Calculated properties

Within PBEsol, HfSn2SiO8 [Cmm2] (-2.25% uniaxial strain along [010]) is found to have a maximum distance from Si to its first-shell neighbors of 1.821 Å and an avg. transverse strain εT of 0.235 %.
rhombohedral Li4Rh2HgSi [R3m, #160] was studied in PET-OMAD-S (machine-learned potential) (remark: without LO-TO splitting), where its top zone-centre optical mode equals 454 cm⁻¹.
trigonal CsTlTiCl6 [P3m1, #156] was studied in PET-MAD-S 1.6 (machine-learned potential) (remark: without LO-TO splitting), where its top zone-centre optical mode equals 322 cm⁻¹.
MnS [R-3m] (+0.8% uniaxial strain along [0001]) was studied in MACE-MPA-0 (machine-learned potential), where its elastic strain energy equals 0.245 meV/atom and its longitudinal stress in uniaxial tension (+) or compression (−) equals 0.578 GPa.
Within PBEsol, MgGeO3 [C2/m] (-2% biaxial strain in the (001) plane) is found to have a unit-cell parameter a of 12.38 Å, a b of 2.976 Å, a lattice constant c of 5.851 Å, a density ρ of 4.566 g/cm3, a mean nearest-neighbour distance of 1.799 Å and a shortest bond length from Mg to its first coordination sphere of 2.006 Å. Measurements on unstrained MgGeO3 (ilmenite, R-3) find a density of 4.97 g/cm³.
Within vdW-DF-cx, spinel Y2CdS4 [Fd-3m] is found to have a calculated Eg^dir of 1.057 eV.
Within B3LYP, cubic CsKPtF6 [F-43m, #216] (under uniaxial strain of +1% in the [111] direction) is found to have a calculated energy gap of 5.1 eV.
Within PBEsol, tetragonal HfTiVN3 [I4mm, #107] (-2.4% (001) biaxial strain) is found to have a calculated energy gap of 0.0 eV.
hexagonal Cu6ZnGe [P-6m2, #187] (+0.8% (0001) biaxial strain) was studied in PBEsol, where its average volume per atom equals 12 Å³ per atom.
Within PBEsol, trigonal ordered Si0.5Ge0.5 [P3m1, #156] (-1.5% (11-20) biaxial strain) is found to have an average volume per atom of 21 Å³ per atom.
Within GFN1-xTB (tight binding), InGa3As4 [P-43m] (+1.2% biaxial strain in the (001) plane) is found to have an elastic strain energy of 1.587 meV/atom and an average in-plane stress (tensile positive) of 0.867 GPa.
beta-MoSi2 [P6222] (+3% biaxial strain in the (0001) plane) was studied in PBE (remark: without LO-TO splitting), where its top zone-centre optical mode equals 406 cm⁻¹. When unstrained MoSi2 (I4/mmm) is measured, the highest zone-centre phonon is 440 cm⁻¹ (Raman scattering).